{"formula": "CuAu-ordered Ga2PAs", "case": "(100) biaxial strain, ε = +1%", "xc": "DFT-PBE", "lowest optical phonon at the zone centre (negative if imaginary) [cm⁻¹]": 89.33}
{"formula": "fluorite-type Al2Cu", "xc": "DFT-PBE", "lowest optical phonon at the zone centre (negative if imaginary) [cm⁻¹]": 254.6}
{"formula": "FeCoPdCu", "sg": "Pmmm", "xc": "PET-OMat-S (machine-learned potential)", "lowest optical phonon at the zone centre (negative if imaginary) [cm⁻¹]": 130.2}
{"formula": "BeCd2HgS4", "sg": "Pmm2", "xc": "MACE-MPA-0+D3(BJ) (machine-learned potential)", "lowest optical phonon at the zone centre (negative if imaginary) [cm⁻¹]": 26.67}
{"formula": "wurtzite indium antimonide", "case": "uniaxial ε_[1-100] = +1.5%, ε⊥ = 0", "xc": "PET-OMAD-S (machine-learned potential)", "lowest optical phonon at the zone centre (negative if imaginary) [cm⁻¹]": 32.87}
{"formula": "Mn4O5", "sg": "Cmcm", "xc": "MACE-MPA-0 (machine-learned potential)", "remark": "not the ground state", "lowest optical phonon at the zone centre (negative if imaginary) [cm⁻¹]": -181.6}
{"formula": "Li2CdSiSe4", "sg": "I-4", "xc": "MACE-MPA-0 (machine-learned potential)", "lowest optical phonon at the zone centre (negative if imaginary) [cm⁻¹]": 58.58}
{"formula": "InAl3N4", "sg": "P3m1", "xc": "r2SCAN+D3(BJ)-ATM", "lowest optical phonon at the zone centre (negative if imaginary) [cm⁻¹]": 97.64, "mean electronic relative permittivity": 4.870}
{"formula": "cubic barium titanate", "case": "-1.6% [110] uniaxial strain", "xc": "SevenNet-l3i5 (machine-learned potential)", "lowest optical phonon at the zone centre (negative if imaginary) [cm⁻¹]": -247.6}
{"formula": "wurtzite magnesium oxide", "case": "under 1.5 GPa pressure", "xc": "DFT-PBEsol", "lowest optical phonon at the zone centre (negative if imaginary) [cm⁻¹]": 291.8, "mean electronic relative permittivity": 2.988, "long-wavelength refractive index (mean over directions)": 1.729, "birefringence (extraordinary less ordinary index)": 0.003, "experiment": "MgO (Fm-3m) at ambient pressure: electronic permittivity = 2.95 (table mostly at 300 K), refractive index = 1.74 (at 589 nm)"}
{"formula": "HfTiB4", "sg": "P6/mmm", "case": "+2.4% [0001] uniaxial strain", "xc": "DFT-PBEsol", "lowest optical phonon at the zone centre (negative if imaginary) [cm⁻¹]": 218.2}
{"formula": "MgCdS2", "sg": "R3m", "case": "(0001) biaxial strain, ε = -2%", "xc": "RPBE", "lowest optical phonon at the zone centre (negative if imaginary) [cm⁻¹]": 66.96}
{"formula": "HfRuNiSi2", "sg": "I-4m2", "xc": "PET-OMat-S (machine-learned potential)", "lowest optical phonon at the zone centre (negative if imaginary) [cm⁻¹]": 102.1}
{"formula": "WP (tungsten phosphide)", "sg": "P-6m2", "case": "(0001) biaxial strain, ε = -3%", "xc": "DFT-PBEsol", "lowest optical phonon at the zone centre (negative if imaginary) [cm⁻¹]": 409.6}
{"formula": "PbMgSSe", "sg": "Pmm2", "xc": "PET-OMat-S (machine-learned potential)", "lowest optical phonon at the zone centre (negative if imaginary) [cm⁻¹]": 69.88}
{"formula": "Cd2ZnTe3", "sg": "Imm2", "case": "(010) biaxial strain, ε = -3%", "xc": "DFT-PBEsol", "lowest optical phonon at the zone centre (negative if imaginary) [cm⁻¹]": 30.85}
{"formula": "MgCdCl4", "case": "2D sheet", "xc": "DFT (r2SCAN)", "lowest optical phonon at the zone centre (negative if imaginary) [cm⁻¹]": 73.50}
{"formula": "Cu2CdTiS4", "sg": "I-42m", "xc": "DFT-PBE", "lowest optical phonon at the zone centre (negative if imaginary) [cm⁻¹]": 60.18}
{"formula": "Cd7HgTe8", "sg": "Cm", "xc": "SevenNet-0 (machine-learned potential)", "lowest optical phonon at the zone centre (negative if imaginary) [cm⁻¹]": 26.07}
{"formula": "HfZrN2", "sg": "P4/mmm", "case": "(001) biaxial strain, ε = -0.8%", "xc": "DFT (r2SCAN)", "lowest optical phonon at the zone centre (negative if imaginary) [cm⁻¹]": 178.3}
{"formula": "Heusler TiFe2Sn", "sg": "Fm-3m", "case": "-2.4% biaxial (001) strain at constant perpendicular cell length", "xc": "DFT (r2SCAN)", "lowest optical phonon at the zone centre (negative if imaginary) [cm⁻¹]": 247.6}
{"formula": "tetragonal strontium stannate", "sg": "I4/mcm", "xc": "rigid-ion Morse (force field)", "lowest optical phonon at the zone centre (negative if imaginary) [cm⁻¹]": -25.26}
{"formula": "HgCd2S2Se", "sg": "P3m1", "xc": "DFT (LDA)", "lowest optical phonon at the zone centre (negative if imaginary) [cm⁻¹]": 12.51}
{"formula": "alpha-tellurium dioxide", "xc": "DFT-PBE", "lowest optical phonon at the zone centre (negative if imaginary) [cm⁻¹]": 57.70, "mean electronic relative permittivity": 5.603, "long-wavelength refractive index (mean over directions)": 2.367, "birefringence (extraordinary less ordinary index)": 0.151, "experiment": "electronic permittivity = 5.38 (alpha, tetragonal paratellurite, single crystal, along c, 300 K, FT-IR reflectance), refractive index = 2.35, size of the birefringence = 0.16 (paratellurite, single crystal, at 589 nm)"}
{"formula": "cubic SnHfO3", "case": "under 3 GPa pressure", "xc": "DFT-PBEsol", "lowest optical phonon at the zone centre (negative if imaginary) [cm⁻¹]": -176.3, "mean electronic relative permittivity": 7.564, "long-wavelength refractive index (mean over directions)": 2.750, "birefringence (extraordinary less ordinary index)": 0.000}
{"formula": "PbBrI", "sg": "P3m1", "case": "+1.6% biaxial (0001) strain at constant perpendicular cell length", "xc": "DFT (LDA)", "lowest optical phonon at the zone centre (negative if imaginary) [cm⁻¹]": 74.18}
{"formula": "WTeSe", "case": "2D sheet", "xc": "PET-OMat-S (machine-learned potential)", "lowest optical phonon at the zone centre (negative if imaginary) [cm⁻¹]": 77.37}
{"formula": "SrMg2CO", "sg": "P3m1", "case": "(10-10) biaxial strain, ε = -2.4%", "xc": "DFT-PBEsol", "lowest optical phonon at the zone centre (negative if imaginary) [cm⁻¹]": 132.3}
{"formula": "MnRuCo2Pt2Ni2", "sg": "P4/mmm", "xc": "MACE-MPA-0 (machine-learned potential)", "lowest optical phonon at the zone centre (negative if imaginary) [cm⁻¹]": 55.66}
{"formula": "MoS2 (molybdenum disulfide)", "case": "2D sheet, +4.5% in-plane biaxial strain", "xc": "DFT-PBE", "lowest optical phonon at the zone centre (negative if imaginary) [cm⁻¹]": 260.2}
{"formula": "B2 AlPd", "case": "uniaxial ε_[110] = +1.6%, ε⊥ = 0", "xc": "DFT-PBE", "lowest optical phonon at the zone centre (negative if imaginary) [cm⁻¹]": 205.7}
{"formula": "Ba2BiTaO6", "sg": "Pmm2", "xc": "rVV10", "lowest optical phonon at the zone centre (negative if imaginary) [cm⁻¹]": 23.47}